First-principles data

compound, space group, system, functional, remark, result, experimental value
K3NaSiCN4, Cm, -, PET-OMat-S (machine-learned potential), -, average volume per atom 19.9 Å^3/atom, -
Nb3Cr, P4/mmm, -, r2SCAN+SOC, -, average DOS within approximately ±0.2 eV of the Fermi level 1.132 states/eV per atom, -
SrIn₄Bi₂, "C2/m, No. 12", -, r²SCAN, -, enthalpy of formation -0.25 eV per atom, -
antiperovskite Mg₃NSb, -, 4 GPa, GGA-PBEsol, -, calculated E_g 0.83 eV, "Mg3NSb (Pm-3m): smallest direct gap 1.3 eV (film, 295 K, optical absorption onset)"
1T-hafnium(IV) sulfide, -, 2 GPa, evGW0@PBEsol, -, calculated E_g 1.93 eV, HfS2 (P-3m1) at ambient pressure: band gap 1.96 eV
CaMgAsCl, "R3̄m, No. 166", 3 GPa, LDA, -, average volume per atom 21.5 Å^3/atom, -
RbIF2, P63/mmc, -, PBEsol+D3(BJ), -, elastic modulus C44 -2.70 GPa, -
InAl₄AsSb₄, "R3m, No. 160", +1.5% [112̄0] uniaxial strain, r²SCAN, without LO-TO splitting, highest optical phonon frequency at Γ 353 cm-1, -
A15 Nb3Ga, Pm-3n, -, HSE, -, average DOS within approximately ±0.2 eV of the Fermi level 1.215 states/eV per atom, -
BaCo₂Sb₂, "Fmmm, No. 69", -, PET-OMat-S (machine-learned potential), -, average volume per atom 23.4 Å^3/atom, -
GaAl₃Sb₃As, "Pmm2, No. 25", +1.5% isotropic strain within the (100) plane, BEEF-vdW, -, minimum optical phonon frequency ω_min at the Γ point (imaginary modes negative) 58.87 cm-1, -
Si₃GeO₈, "R3̄, No. 148", -, GGA-PBEsol, -, enthalpy of formation -2.21 eV per atom, -